Computed values

At the LDA level, barium magnesium tantalate (space group P3̄m1) shows a theoretical energy gap of 3.36 eV.
According to G0W0@PBE, orthorhombic zinc silicon nitride (space group Pna2₁) (on the r2SCAN structure) has a theoretical energy gap of 4.98 eV.
According to r2SCAN, GeRu₂V (space group Fm3̄m) has a net magnetization of 0.25 μB/atom.
At the r2SCAN+D4 level, Ho-211 (BaCuHo₂O₅) shows a lattice constant a of 12.074 Å, a b-axis lattice constant of 5.622 Å and a cell length c of 7.085 Å. Experimentally, it has a = 12.182, b = 5.663, c = 7.134 Å (diffraction, on the paper's own axes).
At the B3LYP level, S₁₁Ta₂Tl₄ (space group P1̄) shows a volume per atom of 31.3 Å³/atom. Experimentally, it has a volume of 25.74 Å³/atom (diffraction).
At the LAK level, phenacite (beryllium silicate) shows a formation energy from the elements of -2.98 eV per atom. As measured, it has a formation enthalpy of -2117 kJ/mol, or -3.134 eV/atom (298 K, NIST-JANAF thermochemical tables).
According to RPBE, MnGa4 (space group Im-3m) has a lattice constant a of 5.653 Å. As measured, it has a = 5.596 Å (cubic PtHg4 type, 300 K, powder X-ray diffraction).
At the r2SCAN0 level, orthorhombic lanthanum gallate shows a formation energy from the elements of -3.04 eV per atom.